Simulation summary

GW (G₀W₀@PBE) predicts that cubic indium monophosphide [F-43m, cubic] has a calculated band gap of 1.3 eV. In experiments on InP (F-43m), the band gap is 1.42 eV (Varshni fit to 0 K).

PBEsol gives Ti3Sr2BaO9 [P4/mmm, tetragonal] (-1.5% uniaxial strain parallel to [110]) an energy relative to the unstrained cell of 2.651 meV/atom and a uniaxial stress, positive in tension of -4.496 GPa.

PET-OMAD-S (machine-learned potential) predicts that InSc2N3 [Immm, orthorhombic] (shear strain of +4.5% between the [100] and [010] directions) (remark: without LO-TO splitting) has a top optical phonon of 544 cm⁻¹.

PBEsol predicts that Ge3STe2 [I4/mmm] has a volume of 24 Å³ per atom.

PBE gives Pb2ZrHfO6 [P4/mmm] a density of 8.932 g/cm³, a mean distance to the nearest neighbour of 2.252 Å, a lattice constant a of 4.169 Å, a lattice constant c of 8.342 Å and a mean distance from the Hf site to its 6 nearest neighbours of 2.080 Å.

GW (G₀W₀@PBE) gives aluminum orthoarsenate (AlAsO4) [I-4, tetragonal] (cell parameters taken from AlPO4) a calculated smallest direct gap of 7.775 eV.

TPSS predicts that Pt3TeSe5 [P3m1, trigonal] ((0001) in-plane biaxial strain of +0.8%) (remark: doubtful) has a density of states within about 0.2 eV of the Fermi level of 0.338 states/eV per atom.

PBEsol predicts that AlB2-type HfB2 [P6/mmm] (+1.6% uniaxial strain along [0001], other dimensions held) (remark: without LO-TO splitting) has a top optical phonon of 826 cm⁻¹.

PET-OMat-S (machine-learned potential) gives zirconium(III) nitride (ZrN) [Fm-3m, cubic] (cell parameters taken from NbN) a longitudinal speed of sound in a polycrystal of 8.613 km/s, a transverse speed of sound in a polycrystal of 4.539 km/s and an elastic Debye temperature of 678.3 K. Measurements on unstrained ZrN (Fm-3m) find a Debye temperature of 515 K (calorimetric).

PBEsol predicts that Pt2Pd2GeSi [Cm] (-1.2% uniaxial strain along [010]) has a volume of 16 Å³ per atom.

PBEsol predicts that ordered Sn0.125Si0.375Ge0.5 [Pmm2, orthorhombic] ((001) in-plane biaxial strain of -3%) has an energy relative to the unstrained cell of 17.85 meV/atom and a mean in-plane stress, positive in tension of -3.970 GPa.

AM05 gives CuTi [R-3m, rhombohedral] a density of states within about 0.2 eV of the Fermi level of 1.210 states/eV per atom and a mean Fermi velocity of 3.219 10⁵ m/s.

PET-OMat-S (machine-learned potential) gives Fe3MnB4 [Pm, monoclinic] ((001) in-plane biaxial strain of +1%) a volume of 8 Å³ per atom.

LDA gives PbSi3C2Ge2 [P3m1, trigonal] a density of states within about 0.4 eV of the Fermi level of 0.245 states/eV per atom.

PBEsol gives ZnB4Ge [Pmmm, orthorhombic] (3 GPa) a density of states within about 0.2 eV of the Fermi level of 0.207 states/eV per atom.

PBEsol predicts that Al2CuNi [Imm2, orthorhombic] (+0.5% uniaxial strain parallel to [001]) (remark: doubtful) has a uniaxial stress, positive in tension of 0.627 GPa.